Calculated properties

According to PBE, clinoenstatite-type magnesium metagermanate has a lattice constant a of 9.736 Å, a lattice constant b of 9.071 Å, a lattice constant c of 5.234 Å, a density of 4.245 g/cm³, a mean distance to the nearest neighbour of 1.821 Å and a β of the conventional cell of 101.2 °. Experimentally, MgGeO3 (C2/c) has a = 9.59, b = 8.923, c = 5.155 Å (high clinopyroxene, 40 K, X-ray powder diffraction, on the paper's own axes). Experimentally, MgGeO3 (ilmenite, R-3) has a density of 4.97 g/cm³.
According to PBEsol, AlBN₂ in P3m1, trigonal (under -1% of biaxial strain in the (0001) plane) has a lattice constant a of 2.823 Å and a lattice constant c of 4.682 Å.
According to PBEsol, spinel trihafnium tetranitride has a lattice constant a of 8.984 Å, a density of 10.84 g/cm³, a mean distance to the nearest neighbour of 2.099 Å and a mean distance from Hf to its 4 nearest neighbours of 2.141 Å. Experiment gives Hf3N4 (cubic (c-Hf3N4), I-43d) a density of 13.06 g/cm³.
At the r2SCAN level, Hf3TiN4 in Pmmm shows a lattice constant a of 3.159 Å, a lattice constant b of 4.454 Å and a lattice constant c of 6.303 Å.